First-principles data

Compound & Symmetry & Case & Functional & Remark & Result & experiment \\
\hline
monoclinic HgBiO2 & C2/m, #12 & - & MACE-MPA-0 (machine-learned potential) & doubtful: it includes the strain energy of another functional's geometry & ΔHf -0.88 eV per atom & - \\
trigonal ordered Cd0.75Hg0.25S0.25Te0.75 & P3m1, #156 & - & Stillinger-Weber (force field) & - & lowest q = 0 optical phonon frequency ν_opt (minus sign if imaginary) 33.90 cm^-1 & - \\
hexagonal Ca2Hg2CS & P-6, #174 & - & DFT-PBE & - & V/N 21.4 A^3/atom & - \\
tetragonal TiVO4 & I-4m2, #119 & initially I-4m2 & DFT-PBE & - & ΔHf -2.66 eV per atom & - \\
monoclinic ScInAl2O6 & Cm, #8 & - & DFT-PBEsol & - & ΔHf -2.85 eV per atom & - \\
cubic ThB6 & Pm-3m, #221 & (001) plane strained biaxially by -1.6% & MACE-MPA-0 (machine-learned potential) & - & V/N 9.6 A^3/atom & unstrained ThB6 (Pm-3m): volume 9.80 Å³/atom (diffraction) \\
monoclinic ordered Si0.5Ge2.5P4 & Pm, #6 & P = 4 GPa & revTPSS & - & V/N 21.0 A^3/atom & - \\
monoclinic ordered PtNiGe0.5Si1.5 & Pm, #6 & (010) plane strained biaxially by -1.6% & DFT-PBEsol & - & N(E) within ~0.2 eV of EF 0.260 states/eV per atom; strain energy 4.733 meV per atom; direction-averaged in-plane stress σip (positive for tension) -3.576 GPa & - \\
monoclinic ordered PbS0.25Se0.25Te0.5 & C2/m, #12 & uniaxially strained by -0.75% along [100] & rev-vdW-DF2 & - & V/N 32.3 A^3/atom & - \\
Ti2TaRu3 & P4/mmm & - & PET-OMAD-S (machine-learned potential) & - & elastic stiffness c44 89.87 GPa; ν_VRH 0.320; polycrystalline longitudinal elastic wave velocity vl 5.546 km s⁻¹; vt (polycrystal) 2.852 km s⁻¹; Debye temperature ΘD from the average sound velocity 389.2 K & - \\
tetragonal CdSnO2 & P4mm, #99 & - & rev-vdW-DF2 & without LO-TO splitting & highest-frequency Γ mode without LO–TO splitting 468 cm^-1 & - \\
tetragonal Ca2ZrSnO6 & P4/mmm, #123 & - & MACE-MPA-0 (machine-learned potential) & - & lowest q = 0 optical phonon frequency ν_opt (minus sign if imaginary) -155.0 cm^-1 & - \\
tetragonal TaW4GeSi9 & I4mm, #107 & - & MACE-MPA-0 (machine-learned potential) & - & V/N 13.8 A^3/atom & - \\
tetragonal ordered Sr2AlTa0.5Nb0.5O6 & I4/mmm, #139 & - & DFT-PBEsol & doubtful & orientationally averaged effective hole mass (harmonic average) 1.361 mₑ & - \\
Nb2Co3Ag & R-3m & - & MACE-MPA-0 (machine-learned potential) & without LO-TO splitting & highest-frequency Γ mode without LO–TO splitting 315 cm^-1 & - \\
rutile TiO2 & P42/mnm & -1.2% biaxial strain in the (100) plane & GFN1-xTB (tight binding) & - & strain energy 2.105 meV per atom; direction-averaged in-plane stress σip (positive for tension) -3.015 GPa & - \\